First-principles data

1. triclinic IrTe2 (space group P-1), no spin: r²SCAN+rVV10 energy of formation -0.3 eV per atom
2. M′-type TaNdO4: DFT-r2SCAN energy of formation -3.5 eV per atom
3. AlMn4B4 (space group #71): DFT-r2SCAN energy of formation -0.4 eV per atom
4. SnAc3C (space group #221): r²SCAN+rVV10 energy of formation -0.4 eV per atom
5. GaSiS (space group #166): r²SCAN+D4 energy of formation -0.5 eV per atom
6. TiNbO3N (space group P-1): DFT-r2SCAN energy of formation -2.6 eV per atom
7. SrBO2(ClO2) (space group Cm): DFT-r2SCAN energy of formation -1.7 eV per atom
8. Rb2MoO6Se (space group #160): DFT-r2SCAN energy of formation -1.8 eV per atom
9. PaCs2F7 (space group #15): DFT-r2SCAN energy of formation -3.8 eV per atom
10. ZnGeTe2 (space group #156): DFT-r2SCAN energy of formation -0.2 eV per atom
11. ThZnTeO6 (space group #149): DFT-HSE06 energy of formation -2.1 eV per atom
12. 6R-TaS2: optB86b-vdW energy of formation -1.1 eV per atom [experimental value: TaS2 (hexagonal): formation enthalpy -354 kJ/mol (298 K)]
13. AlGaIn2P4 (space group #121): DFT-r2SCAN energy of formation -0.5 eV per atom
14. P-AuBr: r²SCAN+D4 energy of formation -0.1 eV per atom [experimental value: formation enthalpy -14 kJ/mol (powder, 298.15 K, evaluated thermochemical table)]
15. NbP5O15 (space group C2): DFT-r2SCAN energy of formation -2.3 eV per atom
16. MgKP (space group #194): r²SCAN+rVV10 energy of formation -0.7 eV per atom
17. Rh3Mg2Si (space group #166): DFT-r2SCAN energy of formation -0.6 eV per atom
18. SiP (space group #216): DFT-r2SCAN energy of formation 0.2 eV per atom [experimental value: SiP (Cmc21): formation enthalpy -15 kcal/mol]
19. Hf3In4 (space group P4/mbm): DFT-r2SCAN energy of formation -0.1 eV per atom
20. ReLa2O5 (space group #87): DFT-r2SCAN energy of formation -3.1 eV per atom
21. Na2SiN2 (space group Ibam): DFT-r2SCAN energy of formation -0.8 eV per atom
22. PdBa (space group #194): DFT-r2SCAN energy of formation -0.6 eV per atom
23. Mg3GeSe4 (space group #160): r²SCAN+rVV10 energy of formation -1.1 eV per atom
24. CdCuKS2 (space group #119): DFT-r2SCAN energy of formation -0.8 eV per atom
25. ScBr3 (space group #194): HSE06+D3 energy of formation -1.8 eV per atom [experimental value: ScBr3 (R-3): formation enthalpy -179.4 kcal/mol (298 K)]
26. KSiH3 (space group R3m): DFT-r2SCAN energy of formation -0.2 eV per atom
27. Hf2Se (space group P63/mmc): r²SCAN+rVV10 energy of formation -1.0 eV per atom
28. PbScO2F (space group P4/mmm): DFT-r2SCAN energy of formation -2.8 eV per atom
29. titanite-type TaAlCaO5: DFT-r2SCAN energy of formation -3.3 eV per atom
30. NiZrP (space group #62): DFT-PBEsol energy of formation -1.2 eV per atom
31. Rb2Pt2Sn (space group P-3m1): DFT-r2SCAN energy of formation -0.3 eV per atom
32. MnLiSb (space group #129): r²SCAN+rVV10 energy of formation -0.4 eV per atom